DFT results

[r2SCAN+rVV10] Hf1 O2 (P-3m1, #164): theoretical widest gap in the density of states around EF = 5.018 eV, theoretical gap between the highest occupied and lowest unoccupied levels = 5.018 eV [lab value: Hf1 O2 (phase not stated): band gap = 5.65 eV (300 K)]
[HSE03] PbBr2 (P3m1), neutral Br vacancy (site 2 of 6), 36-atom cell: theoretical widest gap in the density of states around EF = 2.072 eV, theoretical gap between the highest occupied and lowest unoccupied levels = 0.442 eV, total magnetic moment per cell = 1 μ_B, highest spin magnetic moment among all atomic sites = 0.091 μ_B [lab value: undoped PbBr2 (Pnma): band gap = 4.1 eV (8 K, two-photon excitation spectroscopy)]
[LDA] Bi2 S1 Sb2 Te5 (Cm, #8): theoretical widest gap in the density of states around EF = 0.339 eV, theoretical gap between the highest occupied and lowest unoccupied levels = 0.339 eV
[PBE] Rb2BrI (P4/mmm): theoretical widest gap in the density of states around EF = 4.059 eV, theoretical gap between the highest occupied and lowest unoccupied levels = 4.059 eV
[PBEsol] α-quartz GeO2 (P3221, #154), neutral hydrogen interstitial (H_i), 27-site supercell: theoretical widest gap in the density of states around EF = 3.142 eV, theoretical gap between the highest occupied and lowest unoccupied levels = 0.000 eV [lab value: undoped GeO2 (hexagonal, quartz type, P3121): band gap = 6.6 eV]
[HSEsol] matlockite-type BiOBr: theoretical widest gap in the density of states around EF = 2.930 eV, theoretical gap between the highest occupied and lowest unoccupied levels = 2.930 eV [lab value: band gap = 2.75 eV (indirect)]
[LDA] Cd1 S2 Zn1 (P-4m2, #115): theoretical widest gap in the density of states around EF = 1.264 eV, theoretical gap between the highest occupied and lowest unoccupied levels = 1.264 eV
[r2SCAN+D3(BJ)-ATM] N4 Nb1 O4 Ta3 (Cm, #8), neutral native tantalum interstitial (Ta_i), 36-site supercell: theoretical widest gap in the density of states around EF = 0.991 eV, theoretical gap between the highest occupied and lowest unoccupied levels = 0.255 eV
[PBE0@PBE] Li2 O3 Si1 (Cmc21, #36): theoretical widest gap in the density of states around EF = 7.962 eV, theoretical gap between the highest occupied and lowest unoccupied levels = 7.962 eV
[revPBE] Ir1 S2 (Pnma, #62): theoretical widest gap in the density of states around EF = 0.556 eV, theoretical gap between the highest occupied and lowest unoccupied levels = 0.556 eV [lab value: optical gap = 0.9 eV (298 K)]
[HSE06@PBE] Al1 Ga2 In1 O6 (Cm, #8): theoretical widest gap in the density of states around EF = 3.792 eV, theoretical gap between the highest occupied and lowest unoccupied levels = 3.792 eV
[LDA] I5 Se1 Tl6 (Cm, #8), two solute atoms near each other: theoretical widest gap in the density of states around EF = 1.097 eV, theoretical gap between the highest occupied and lowest unoccupied levels = 1.097 eV
[r2SCAN] In1 N8 Sc1 Y6 (C2/m, #12): theoretical widest gap in the density of states around EF = 0.942 eV, theoretical gap between the highest occupied and lowest unoccupied levels = 0.942 eV
[PBEsol] WSe2, V substituting for W in a sheet, 1 in 12: theoretical widest gap in the density of states around EF = 1.545 eV, theoretical gap between the highest occupied and lowest unoccupied levels = 0.000 eV
[r2SCAN] α-WO3 (P4/ncc, #130), nitrogen substitutional on oxygen (N_O) (next to 1 W), 4.17% N-doped (remark: doubtful: the cells may differ in a second way, such as a distortion that only some of them made, so their differences needn't come from the stated change): theoretical widest gap in the density of states around EF = 0.688 eV [lab value: undoped WO3 (phase not stated): band gap = 2.8 eV (indirect, approximate)]
[PBE] Al2 Ga1 In1 O6 (R3, #146), neutral gallium-on-indium antisite defect (Ga_In), 40-site supercell: theoretical widest gap in the density of states around EF = 2.908 eV, theoretical gap between the highest occupied and lowest unoccupied levels = 2.908 eV
[HSE06@PBE] Ge4Si3 (Cm), neutral Ge-on-Si antisite (site 6 of 6), 42-atom cell: theoretical widest gap in the density of states around EF = 1.063 eV, theoretical gap between the highest occupied and lowest unoccupied levels = 1.063 eV
[LDA] GeSi5N8 (Pm): theoretical widest gap in the density of states around EF = 3.727 eV, theoretical gap between the highest occupied and lowest unoccupied levels = 3.727 eV
[PBEsol] GaAl3N4 (P-42m), neutral Li interstitial, under -3% of biaxial strain in the (001) plane, 32-atom cell: theoretical widest gap in the density of states around EF = 3.008 eV, theoretical gap between the highest occupied and lowest unoccupied levels = 0.000 eV [lab value: Al0.75Ga0.25N (alloy, wurtzite, P63mc): band gap = 5.25 eV (film, 300 K, deep-UV photoluminescence)]
[HSE06@PBE] Li2 Nb1 O6 Sb1 (R3, #146), neutral niobium-site vacancy (V_Nb), 40-site supercell: theoretical widest gap in the density of states around EF = 2.104 eV, theoretical gap between the highest occupied and lowest unoccupied levels = 0.662 eV, total magnetic moment per cell = 5 μ_B, highest spin magnetic moment among all atomic sites = 0.402 μ_B
[PBE+D3(BJ)] CuAu-ordered AlGaN2: theoretical widest gap in the density of states around EF = 2.994 eV, theoretical gap between the highest occupied and lowest unoccupied levels = 2.994 eV
[PBE+D3(BJ)] S3 Se1 W2 (P3m1, #156), chlorine substitutional on selenium (Cl_Se), substitution level 1/4: theoretical widest gap in the density of states around EF = 0.554 eV, theoretical gap between the highest occupied and lowest unoccupied levels = 0.000 eV
[AM05] Y2Sc2InN5 (R-3m), Se substituting for N (next to 6 Sc), 20% Se: theoretical widest gap in the density of states around EF = 0.223 eV, theoretical gap between the highest occupied and lowest unoccupied levels = 0.000 eV
[HSE06] Na3CaLuSe4 (P-43m): theoretical widest gap in the density of states around EF = 3.377 eV, theoretical gap between the highest occupied and lowest unoccupied levels = 3.377 eV